Task: estimate the DFT (PBEsol) result for trigonal GaAlNP (P3m1).
Answer: volume per atom 15.1 Å³/atom

Task: estimate the hybrid DFT (HSE06) result for triclinic Ti4Ta4CrMo (P-1) ((001) biaxial strain, ε = -2.4%).
Answer: volume per atom 16.2 Å³/atom

Task: estimate the hybrid DFT (HSE06) result for TiV2TaC4 (R3m).
Answer: volume per atom 9.6 Å³/atom

Q: What does hybrid DFT (HSE06) give for monoclinic Zn4Hg2Se4TeS (Cm)?
A: The volume per atom is 25.5 Å³/atom.

Task: estimate the hybrid DFT (HSE06) result for tetragonal ZrCu3S4 (I-42m).
Answer: volume per atom 19.7 Å³/atom

Task: estimate the SevenNet-0 (machine-learned potential) result for trigonal IrAg2CuAl4 (P3m1).
Answer: volume per atom 16.0 Å³/atom

Q: What does MACE-MPA-0 (machine-learned potential) give for cubic TaPt3 (Pm-3m)?
A: The volume per atom is 15.9 Å³/atom.
Experiment gives TaPt3 (Pmmn) a volume of 15.39 Å³/atom (diffraction).

Task: estimate the SCAN result for orthorhombic NbRuIrCu (Pmmm).
Answer: volume per atom 14.0 Å³/atom

Task: estimate the DFT (r2SCAN) result for orthorhombic CaGa2Se2Te2 (Cccm).
Answer: volume per atom 28.9 Å³/atom

Q: What does HSEsol+SOC give for monoclinic La3As2Se (C2/m)?
A: The volume per atom is 28.3 Å³/atom.

Task: estimate the DFT (PBEsol) result for tetragonal AuPt2Zn (I-4m2).
Answer: volume per atom 15.2 Å³/atom

Q: What does HISS give for LiICl (P1)?
A: The volume per atom is 31.6 Å³/atom.

Q: What does vdW-DF3-opt2 give for Cu3Ge (Pm-3m)?
A: The volume per atom is 12.5 Å³/atom.

Q: What does DFT (LDA) give for Ag2ZnSnS4 (I-4) (at 8 GPa)?
A: The volume per atom is 19.7 Å³/atom.

Q: What does optB88-vdW give for tetragonal Cs2GeF2Cl4 (I4/mmm) (under 4 GPa pressure)?
A: The volume per atom is 23.1 Å³/atom.

Q: What does GFN1-xTB (tight binding) give for 10H-SiC (P3m1) (+1% uniaxial deformation along [0001])?
A: The volume per atom is 11.4 Å³/atom.
As measured, unstrained SiC (P3m1) has a volume of 10.34 Å³/atom (diffraction).

Task: estimate the DFT (LDA) result for tetragonal Ga2SbBi (P-4m2).
Answer: volume per atom 29.0 Å³/atom

Task: estimate the MACE-MPA-0 (machine-learned potential) result for rhombohedral CaSb2SnO6 (R3).
Answer: volume per atom 16.9 Å³/atom

Q: What does DFT (PBEsol) give for tetragonal CaLa2Ru (P4/mmm)?
A: The volume per atom is 30.6 Å³/atom.

Task: estimate the DFT (r2SCAN) result for orthorhombic CdSO4 (Cmcm).
Answer: volume per atom 13.2 Å³/atom
Experimentally, CdSO4 (Pmn21) has a volume of 12.12 Å³/atom (diffraction).

Task: estimate the DFT (PBEsol) result for triclinic La2GdAl3Te6 (P1).
Answer: volume per atom 27.4 Å³/atom

Q: What does PET-MAD-S 1.6+D3(BJ) (machine-learned potential) give for Rb2PbZnF6 (Fm-3m)?
A: The volume per atom is 17.2 Å³/atom.

Task: estimate the DFT (LDA) result for hexagonal Mg3HgO4 (P-6m2).
Answer: volume per atom 12.5 Å³/atom

Task: estimate the DFT (PBEsol) result for rhombohedral ScAsO3 (R3m).
Answer: volume per atom 14.3 Å³/atom

Q: What does DFT (LDA) give for rhombohedral MgZnO2 (R3m) (under 4 GPa pressure)?
A: The volume per atom is 11.3 Å³/atom.

Q: What does PET-OMAD-S (machine-learned potential) give for Li2PdGa (F-43m)?
A: The volume per atom is 13.6 Å³/atom.

Q: What does hybrid DFT (HSE06) give for monoclinic PbSn5S6 (C2/m)?
A: The volume per atom is 24.7 Å³/atom.

Q: What does DFT (LDA) give for trigonal Sc3Zn2Ge (P-3m1)?
A: The volume per atom is 17.1 Å³/atom.

Task: estimate the optPBE-vdW result for trigonal RbKCu2Se2 (P-3m1).
Answer: volume per atom 26.1 Å³/atom

Task: estimate the DFT (r2SCAN) result for LaRhNiZn (R3m).
Answer: volume per atom 19.2 Å³/atom

Q: What does DFT (r2SCAN) give for YScPdCu (Amm2)?
A: The volume per atom is 20.1 Å³/atom.

Task: estimate the DFT (PBEsol) result for tetragonal AgGaSe2 (P-4m2) (+0.8% uniaxial deformation along [110]).
Answer: volume per atom 24.3 Å³/atom
Experimentally, unstrained AgGaSe2 (I-42d) has a volume of 24.42 Å³/atom (diffraction).